| crystal | space group | case | method | remark | result | experiment |
|---|---|---|---|---|---|---|
| Ni1 P2 Y1 | I4̄m2 | - | TM | - | density of states within about 0.2 eV of the Fermi level 0.317 states/eV per atom; mean Fermi velocity 6.036 10⁵ m/s | - |
| Al1 As2 B3 P2 | Cmm2 | - | HSE06 | - | computed band gap 1.19 eV | - |
| Cs2NaCdF6 | Fm-3m | +2.4% biaxial strain in the (001) plane | r2SCAN | - | density of states within about 0.2 eV of the Fermi level 0.874 states/eV per atom; energy relative to the unstrained cell 4.231 meV/atom; mean in-plane stress, positive in tension 1.519 GPa | - |
| Al4 Cu2 Ir1 Pt1 | Cmm2 | - | PET-OMat-S (machine-learned potential) | - | volume 13.9 Å³/atom | - |
| Ag3AsS4 | I-42m | - | PBEsol | doubtful: the gap is so narrow that the bands may be inverted | hole mass (harmonic mean over directions) 0.137 m_e | - |
| Cl3 Cs2 F1 H2 | Fmm2 | - | G0W0+BSE | - | binding energy of the lowest direct exciton 1.062 eV; energy of the lowest bright exciton 6.730 eV; refractive index at 589 nm with excitons 1.571 | - |
| Cu1 Ga2 La1 | R3̄m | - | PBEsol | - | elastic constant C13 50.45 GPa; elastic constant C33 117.0 GPa; elastic constant C44 53.15 GPa; Drude plasma energy (mean over directions) 4.416 eV; Drude plasma energy (in the basal plane) 4.817 eV; Drude plasma energy (along c) 3.478 eV | - |
| Mg3 Rh1 Sc4 | P4/mmm | - | HSE06 | - | formation energy -0.34 eV/atom | - |
| SrGa₂O₄ (strontium gallate) | P2₁/m | - | HSE06 | - | computed band gap 5.04 eV | SrGa2O4 (phase not stated): optical gap 4.7 eV (optical absorption) |
| chalcopyrite-type zinc silicon phosphide | - | ε_[110] = -2%, uniaxial | r2SCAN | without LO-TO splitting | highest zone-center phonon 495 cm-1 | unstrained ZnSiP2 (I-42d): highest zone-centre phonon 494 cm⁻¹ (optical phonon spectroscopy) |
| Ga3PAs2 | I-4m2 | +2.4% biaxial strain in the (001) plane | PET-MAD-S 1.6+D3(BJ) (machine-learned potential) | - | energy relative to the unstrained cell 8.466 meV/atom; mean in-plane stress, positive in tension 2.565 GPa | - |
| Al1 C4 Hf1 Zr2 | Pmmm | - | PET-OMAD-S (machine-learned potential) | - | volume 12.0 Å³/atom | - |
| CuIn3Sb2Te2 | P-4m2 | -3% uniaxial strain along [100] | HSE06 | - | computed band gap 0.45 eV | - |
| chalcopyrite silver indium diselenide | - | - | PBEsol | - | lowest optical phonon at the zone centre (negative if imaginary) 26.07 cm⁻¹ | - |
| Cd2 S1 Se1 | Pmm2 | - | r2SCAN | without LO-TO splitting | highest zone-center phonon 279 cm-1 | - |
| Hf1 In3 Nb2 Ti6 | Cmmm | - | r²SCAN+rVV10+SOC | - | volume 18.4 Å³/atom | - |